DFT results

Experimentally, PdSe2 (orthorhombic puckered pentagonal layered, Pbca) has a highest zone-centre phonon of 271.5 cm⁻¹ (300 K, Raman).
Task: estimate the DFT-LDA result for PdSe2 in P21/c (remark: doubtful: it relaxed to a cell whose proportions differ from the given one's by over 8%; without LO-TO splitting).
Answer: highest zone-center phonon 225 cm-1

Q: What does GGA-PBEsol give for RbAg₂AuS₂ in C2/m (ε_biax = +1.6% in the (010) plane, all other strains zero) (remark: without LO-TO splitting)?
A: The highest zone-center phonon is 352 cm-1.

Q: What does HISS give for Ga₄CO₄ in I-4 (remark: without LO-TO splitting)?
A: The highest zone-center phonon is 816 cm-1.

Task: estimate the HSE result for iron disilicide (FeSi₂) in Fm-3m ((001) plane strained biaxially by +1.2%) (remark: without LO-TO splitting).
Answer: highest zone-center phonon 327 cm-1

Q: What does GGA-PBEsol give for CrRh in Pmma (remark: without LO-TO splitting)?
A: The highest zone-center phonon is 264 cm-1.

Task: estimate the r²SCAN result for Mg₃Sr in Fm-3m (remark: without LO-TO splitting).
Answer: highest zone-center phonon 206 cm-1

Q: What does PET-OMat-S (machine-learned potential) give for Mo₄N₃ in I4/mmm (remark: without LO-TO splitting)?
A: The highest zone-center phonon is 575 cm-1.

Task: estimate the PET-OMat-S (machine-learned potential) result for MgTi2O4 in Fd-3m (+3% biaxial strain in the (110) plane, other dimensions held) (remark: without LO-TO splitting).
Answer: highest zone-center phonon 572 cm-1